{"formula": "ScLi3Cl6", "sg": "C2/m, monoclinic", "xc": "r²SCAN", "crystal density [g/cm3]": 2.24, "formation energy with respect to competing phases [meV atom⁻¹]": 13, "crystal binding energy relative to isolated atoms [eV/atom]": 3.86}
{"formula": "Co4S15", "sg": "Pm, monoclinic", "xc": "r2SCAN+rVV10", "net spin moment [μB per atom]": 0.00}
{"formula": "WBi2O6", "sg": "Aea2, orthorhombic", "xc": "HSE06", "calculated smallest direct gap [eV]": 3.14}
{"formula": "Pt4Pd4Co2Si", "sg": "P4/mmm, tetragonal", "xc": "r²SCAN", "crystal density [g/cm3]": 13.90, "formation energy with respect to competing phases [meV atom⁻¹]": 94, "crystal binding energy relative to isolated atoms [eV/atom]": 5.05}
{"formula": "HgAgSBr", "sg": "Pmc2_1, orthorhombic", "xc": "r²SCAN", "enthalpy of formation [eV/atom]": -0.38}
{"formula": "CdLaAs2", "sg": "P2_1/m, monoclinic", "xc": "r2SCAN+rVV10", "average volume per atom [Å³/atom]": 23.9}
{"formula": "GaPd2Y", "sg": "Pnma, orthorhombic", "xc": "r²SCAN", "average volume per atom [Å³/atom]": 18.2}
{"formula": "AuNaS", "sg": "P4_2/ncm, tetragonal", "xc": "PBE", "average volume per atom [Å³/atom]": 24.0}
{"formula": "SbF3", "sg": "I-43m, cubic", "xc": "r2SCAN+D4", "enthalpy of formation [eV/atom]": -2.45, "experiment": "SbF3 (Ama2): formation enthalpy -916 kJ/mol (298 K)"}
{"formula": "GdMg2Pd", "sg": "Cmcm", "xc": "PBE", "net spin moment [μB per atom]": 0.00}
{"formula": "ordered CaMnSb0.5As1.5", "sg": "Imm2, orthorhombic", "xc": "r2SCAN+rVV10", "DOS(EF) [per eV per atom]": 0.053}
{"formula": "Sc2BC2", "sg": "I4/mmm, tetragonal", "xc": "r²SCAN", "crystal density [g/cm3]": 3.50, "formation energy with respect to competing phases [meV atom⁻¹]": -21, "crystal binding energy relative to isolated atoms [eV/atom]": 6.60, "DOS(EF) [per eV per atom]": 0.35}
{"formula": "PmMg9Cd6Bi11", "sg": "R3m", "xc": "r²SCAN", "crystal density [g/cm3]": 7.14, "formation energy with respect to competing phases [meV atom⁻¹]": 33, "DOS(EF) [per eV per atom]": 0.13}
{"formula": "wurtz-stannite AgCd2GaSe4", "sg": "Pmn21", "xc": "HSE06", "calculated bandgap energy [eV]": 1.53, "experiment": "band gap 1.7 eV (293 K, optical absorption edge)"}
{"formula": "K3CO3F", "sg": "R-3c, rhombohedral", "xc": "PBE0", "calculated bandgap energy [eV]": 6.45}
{"formula": "LiCaBi", "sg": "P-62m", "xc": "r2SCAN+rVV10", "net spin moment [μB per atom]": 0.00}